First-principles data

SevenNet-0 (machine-learned potential) predicts that Pt$_{2}$Zr [Immm, No. 71] (remark: without LO-TO splitting) has a highest optical phonon frequency at Γ of 135 cm-1. DFT (PBEsol) gives Fe$_{5}$Pt$_{4}$ [I4/mmm, No. 139] (ferromagnetic (001) planes stacked antiferromagnetically) a cell parameter a of 7.811 Å, a lattice constant c of 3.822 Å, a density of 15.09 g/cm^3 and a nearest-neighbor distance averaged over all atoms of 2.475 Å. GW (G₀W₀@PBEsol) predicts that InLaS$_{2}$ [R-3m, No. 166] (+3% biaxial (0001) strain at constant perpendicular cell length) has a calculated band-gap energy of 2.4 eV. DFT (PBEsol) gives AlGa$_{2}$N$_{3}$Ti$_{6}$ [C2/c, No. 15] a DOS within ~0.4 eV of E$_{F}$ of 0.457 states/eV per atom, an isotropic shear modulus μ (Hill approximation) of 104.8 GPa, a Young's modulus E in the Hill approximation of 259.4 GPa, a maximum zone-centre vibrational frequency of the computational cell of 629.5 cm-1, a relative energy vs. the C2/m ordering with 67% heteroatomic pairs of 0.021 meV atom⁻¹ and a Poisson's ratio (Hill) of 0.238. HSE06 hybrid DFT gives F$_{6}$FeGe$_{2}$ [P-1, No. 2] (ε$_{biax}$ = -3% in the (001) plane) a net magnetic moment μ of 0.4 Bohr magnetons per atom. r²SCAN+rVV10 predicts that ClH [Fm-3m, No. 225] (under 1.5 GPa) has a DOS within ~0.2 eV of E$_{F}$ of 0.285 states/eV per atom and an average Fermi velocity of 3.053 10⁵ m/s. EAM (force field) predicts that Co$_{7}$Ni$_{5}$ [Pmm2, No. 25] (uniaxially strained by +2% along [001]) has an average volume per atom of 11 Å³ per atom. GFN1-xTB (tight binding) gives GeSi7 [P-4m2] a wavenumber of the lowest-lying optical phonon at the Brillouin zone centre (negative if imaginary) of 88.95 cm-1. r2SCAN meta-GGA gives FeSc$_{5}$Te$_{4}$ [I4/m, No. 87] (under 0.5 GPa) a cell parameter a of 9.245 Å, a lattice constant c of 5.753 Å, a density of 5.343 g/cm^3, a nearest-neighbor distance averaged over all atoms of 2.641 Å and an average distance from the Fe site to its 6 nearest neighbors of 2.525 Å. PBEsol+SOC predicts that Au$_{2}$V [Immm, No. 71] (remark: not the ground state) has a net magnetic moment μ of 0.5 Bohr magnetons per atom. In experiments on Cr2Ti (P63/mmc), the volume is 14.05 Å³/atom (diffraction). HSE06 hybrid DFT gives C14 Cr$_{2}$Ti an average volume per atom of 13 Å³ per atom. DFT (PBEsol) predicts that tetragonal Pb₃AsClBr₂ [P4/mmm] (remark: doubtful: differences from other cells or methods may come from unequal k-meshes, smearings or other settings) has an elastic modulus C$_{44}$ of 9.39 GPa.